Simulation summary

At the PBEsol level, Mg₄PdAu₂ in R-3m shows a formation energy per atom of -0.58 eV per atom.
At the CHGNet 0.3.0 (machine-learned potential) level, LaNiO₆I in P312 shows a lowest ω_opt(Γ) (< 0 if imaginary) of 85.00 cm⁻¹.
At the PBEsol level, Zr₅VC₆ in C2/m (-0.75% (001) biaxial strain) shows a density of states within about 0.4 eV of the Fermi energy of 0.280 states/eV per atom, an energy relative to the unstrained structure of 2.461 meV/atom and a half-trace of the in-plane stress tensor (compression negative) of -3.958 GPa.
At the PBEsol level, ordered Sn₀.₅Ge₀.₅O₂ in I-4 shows a volume of 18.7 Å3/atom.
At the r²SCAN level, Nb₃CrAl₂Si₂ in P3m1 shows a bulk modulus B of 136 GPa.
According to PBEsol, Ba₂Ca₂PBiS in I4mm has a formation energy per atom of -1.28 eV per atom.
At the EAM (force field) level, CoCu4Ti7 in Cmm2 shows a volume of 15.2 Å3/atom.
At the PET-OMAD-S (machine-learned potential) level, Ga₅AlN₄P₂ in R3 shows a modulus of rigidity (Hill average) of 72.40 GPa, a Young's modulus (Voigt–Reuss–Hill average) of 182.4 GPa, a C11 of 235.4 GPa, a C12 of 85.92 GPa, a C13 of 59.74 GPa and a C33 of 256.6 GPa.
At the PET-OMAD-S+D3(BJ) (machine-learned potential) level, Ba₂ZnF₆ in I4/mmm (-2% (110) biaxial strain) shows a volume of 14.3 Å3/atom.
At the MACE-MPA-0 (machine-learned potential) level, ZrNiGe₄ in P4/mmm (-2% (001) biaxial strain) (remark: doubtful: it relaxed to a cell whose proportions differ from the given one's by over 8%) shows a volume of 18.4 Å3/atom.
According to LDA, MgAg₅Al₄ in P4/mmm (remark: doubtful: it relaxed to a cell whose proportions differ from the given one's by over 8%) has a volume of 15.8 Å3/atom.
According to LAK, Hf₂NbS₃Te₃ in P3m1 has a density of states within about 0.2 eV of the Fermi energy of 0.478 states/eV per atom.
According to MACE-MPA-0+D3(BJ) (machine-learned potential), C₆H₆N₂O₂Te in P-1 has a bulk modulus B of 17 GPa.
According to LDA, La₃Ni₂S₆ in I4/mmm (+2.4% (001) biaxial strain) has a density of states within about 0.4 eV of the Fermi energy of 0.637 states/eV per atom.
At the HSE12 level, K2NaYb3S6 in C2/m shows a volume of 25.0 Å3/atom.
At the r²SCAN level, monoclinic indium orthoniobate (uniaxial [010] strain of +1.5%) shows a median optical transition energy E_med of 7.455 eV, an energy relative to the unstrained structure of 1.293 meV/atom and a longitudinal stress in uniaxial tension (+) or compression (−) of 2.369 GPa.
At the mTASK level, antifluorite Mg2Ge in Fm-3m shows a median optical transition energy E_med of 4.404 eV.
According to r²SCAN, LuSb2O4Cl in P4/mmm has a formation energy per atom of -2.24 eV per atom.
According to r²SCAN+D3(BJ), CH₈N₄O₄S in P-1 (under 1.5 GPa pressure) (remark: doubtful) has a m_h* (harmonic average over directions) of 5.096 m_0.
According to HSE06, ScAgTiSe₄ in Imma (keeping the ScAgZrSe₄ lattice) has a theoretical minimum direct energy gap of 0.652 eV.
According to HSE06+BSE, CIN in Pmmn (under 1.5 GPa pressure) has a binding energy E_b of the lowest-energy direct exciton of 1.127 eV, an energy of the first bright exciton of 3.914 eV and a n(589 nm) with excitonic effects of 2.052.
At the M08-HX level, Cs₃RbRhO₄ in Cm (+1.8% [010]/[100] shear strain) shows a theoretical band-gap energy of 5.13 eV.
According to HSE06, CaSb in P6₃/mmc (+4.5% (0001) biaxial strain, out-of-plane dimension fixed) (remark: doubtful) has an energy relative to the unstrained structure of 36.51 meV/atom.
At the PBEsol level, AuInSe₂ in R-3m shows a density of states within about 0.2 eV of the Fermi energy of 0.508 states/eV per atom and an average band velocity magnitude at E_F of 6.408 10⁵ m/s.
According to rev-vdW-DF2, montroydite (mercury oxide) in Pnma (uniaxial [010] strain of -0.8%) has an effective mass of electrons of 1.15 m_0.
According to r²SCAN, BaSrSn2Se4 in P2/m has an effective mass of electrons of 0.24 m_0.
In experiments on NaInO2 (rhombohedral delafossite, R-3m), the band gap is 3.9 eV (powder, diffuse reflectance spectroscopy). According to SCAN0, NaInO₂ (sodium indate) in I-42d has a theoretical minimum direct energy gap of 3.807 eV.
According to LDA, Mg2YPO6 in R3 has a m_h* (harmonic average over directions) of 4.787 m_0.
At the PET-OMat-S (machine-learned potential) level, Mn₃Pt₇ in C2/m (uniaxial [010] strain of -3%) shows an energy relative to the unstrained structure of 5.551 meV/atom and a longitudinal stress in uniaxial tension (+) or compression (−) of -3.848 GPa.
In the lab, Sn0.4Ge0.6Se (Pnma) shows a band gap of 1.05 eV (nanostructure, diffuse reflectance). According to HSE06, ordered Sn₀.₄Ge₀.₆Se in Immm (+3% (001) biaxial strain, out-of-plane dimension fixed) has a theoretical band-gap energy of 0.00 eV.
According to r²SCAN, RuCoNiSi₆ in Imm2 (under 3 GPa pressure) has a volume of 13.2 Å3/atom.
According to PET-OMAD-S (machine-learned potential), BiAsSe in Pnma has a volume of 25.2 Å3/atom.